SrCoOS (#186) / r2SCAN+rVV10 / ρ: 4.43 g cm⁻³ / decomposition energy (negative if stable): 23 meV per atom / cohesive energy per atom: 5.06 eV/atom
InGaSeS2 (#36) / DFT-HSE06 / E_form: -0.72 eV/atom
ZnWN2 (#194) / HSE06+D3 / magnetic moment per atom: 0.00 μ_B/atom
Ca3Co16GaO32 (#1) / r2SCAN+U / V/N: 11.2 Å3/atom
beta-NaFeO2-type magnesium tin nitride / derived from a search for surface states (r2SCAN) (remark: may differ on a face or cut of like energy) / surface band gap as a percentage of the bulk gap at the semi-local level: 80 %
Mn4Al11 (P-1), no spin / DFT-r2SCAN / V/N: 13.7 Å3/atom [experiment: Mn4Al11 (P-1): volume = 14.45 Å³/atom (diffraction)]
Hg2Ge2As3P (C2), (101) surface / r2SCAN+rVV10 / surface energy: 0.66 J/m^2
Li2MgGe (#216) / r2SCAN+rVV10 / E_form: -0.37 eV/atom
BeHgGe2As4 (#82) / DFT-r2SCAN / shear modulus μ: 42 GPa / tensile modulus: 105 GPa
ordered ZnTe0.75Se0.25 (#215), Sb_i / r2SCAN+rVV10 / binding energy of a single interstitial Sb atom: -3.40 eV / volume change on inserting one Sb atom: 39.5 Å^3 / Δμ_tot of the cell upon incorporation of a single Sb atom: 1 μ_B
ZrTi2Ge (#63) / DFT-r2SCAN / shear modulus μ: 73 GPa / tensile modulus: 183 GPa
δ-MoN (P63mc) / r2SCAN+rVV10 / E_form: -0.59 eV/atom [experiment: MoN (phase not stated): formation enthalpy = -70 kJ/mol]
SrIr4In2Ge4(112) surface (#121) / DFT-r2SCAN (remark: may be polar) / surface energy: 1.35 J/m^2
MgZnGe (#62) / r2SCAN+rVV10 / shear modulus μ: 30 GPa / tensile modulus: 79 GPa
Ca2Ni7P4(001) surface (#31) / DFT-r2SCAN / energy of adsorption of COOH (r²SCAN meta-GGA): -2.18 eV / energy of adsorption of HCOO (r²SCAN meta-GGA): -3.05 eV / E_ads(COOH) − E_ads(HCOO) (r2SCAN): 0.872 eV
TiSn9O20 (#12) / DFT-r2SCAN / E_form: -2.00 eV/atom
CaPt2Zn4 (I4/mmm) / DFT-r2SCAN / K_0: 125 GPa
MgInGaTe4 (#82) / the study of doping limits (r2SCAN+rVV10, against HSE06's band edges) / n-type dopability limit below the conduction-band minimum (CBM): 0.67 eV / p-type doping limit above the VBM: 0.74 eV / max(n-type doping limit below CBM, p-type doping limit above VBM): 0.74 eV
Bi6MoO12 (#1) / DFT-HSE06 / magnetic moment per atom: 0.00 μ_B/atom
PbDy4Te3 (#65) / DFT-r2SCAN / shear modulus μ: 36 GPa / tensile modulus: 91 GPa
HfCrSi(101) surface (#62) / DFT-r2SCAN / electron work function: 3.85 eV
SrGa2S4 (Cccm) / DFT-r2SCAN / ε_elec from r2SCAN: 4.85
RbAuSnSe3 (P4cc) / r2SCAN+rVV10 / E_form: -0.68 eV/atom
Nb3B4 (#71) / DFT-r2SCAN / E_form: -0.84 eV/atom
MnCo5(0001) surface (#189), slab: large / learned potential, on a structure that it relaxed and DFT didn't / E_ads(O) from an ML potential on its own relaxed geometry without DFT relaxation: -0.488 eV
Y3Pd (#62) / r2SCAN+rVV10 / E_form: -0.47 eV/atom
BaAgBi (#194) / r2SCAN+rVV10 / ρ: 7.69 g cm⁻³ / decomposition energy (negative if stable): -53 meV per atom / cohesive energy per atom: 3.44 eV/atom / N(E_F): 0.00 per eV per atom
Bi3SbTe6 (#11) / r2SCAN+rVV10 / V/N: 35.7 Å3/atom
ordered W0.5Mo0.5 (#65) / DFT-PBEsol / ρ: 14.97 g cm⁻³ / decomposition energy (negative if stable): 8 meV per atom / N(E_F): 0.50 per eV per atom
CuAl2-type iron distannide(101) surface / RPBE / H adsorption energy (RPBE): 0.124 eV
Pt2Cd (#227) / r2SCAN+rVV10 / ρ: 15.96 g cm⁻³ / decomposition energy (negative if stable): 100 meV per atom / cohesive energy per atom: 4.72 eV/atom / N(E_F): 0.70 per eV per atom
olivine-type Mg2SiS4 (#62) / DFT-HSE06 / calculated minimum vertical gap between the valence and conduction bands: 4.03 eV